DD-RSH-CAM with spin-orbit coupling predicts that BaNb$_2$O$_6$ (barium metaniobate) (Pmma) has a calculated energy band gap of 4.21 eV. Experimentally, BaNb2O6 (C2221) has a band gap of 3.84 eV (powder, diffuse reflectance).